Calculated properties

Calculations on tistarite (Ti$_2$O$_3$) with PET-OMat-S (machine-learned potential) yield an atomic volume of 10.6 Å^3/atom. As measured, it has a volume of 10.44 Å³/atom (diffraction).
Calculations on TiZrBi in I4/mmm with r²SCAN yield an atomic volume of 22.3 Å^3/atom.
Calculations on TiAgB in Cmcm with GGA-PBEsol yield an atomic volume of 12.3 Å^3/atom.
With GGA-PBEsol, we obtain for AuCuInGaTe$_3$Se in P1 an atomic volume of 28.1 Å^3/atom.
With PET-OMat-S (machine-learned potential), we obtain for Co$_8$RhPt in P4/m an atomic volume of 11.8 Å^3/atom.
With r²SCAN, we obtain for Rb$_2$K$_2$SeS in Pmn2$_1$ ((010)-plane biaxial strain: +1%) an atomic volume of 34.7 Å^3/atom.
With HSE, we obtain for CaRuPtSi2 in I-4m2 an atomic volume of 16.7 Å^3/atom.
With r2SCAN+rVV10, we obtain for Bi$_4$SeTe$_5$ in R$\bar{3}$m (-1.6% [1$\bar{1}$00] uniaxial strain) an atomic volume of 33.8 Å^3/atom.
Calculations on 1T-TiS2 in P-3m1 with GFN1-xTB (tight binding) (remark: doubtful: it relaxed to a cell whose proportions differ from the given one's by over 8%) yield an atomic volume of 17.3 Å^3/atom. As measured, it has a volume of 19.14 Å³/atom (diffraction).
With HSE, we obtain for Sc$_2$AuIn in P4/mmm (pressure: 1 GPa) an atomic volume of 20.8 Å^3/atom.
Calculations on Sc$_2$AsTe in P6$_3$/mmc with HSE yield an atomic volume of 22.6 Å^3/atom.
Calculations on Cd$_3$Hg$_3$Se$_2$Te$_4$ in Cm (-1.2% [010] uniaxial strain) with r2SCAN+rVV10 yield an atomic volume of 32.4 Å^3/atom.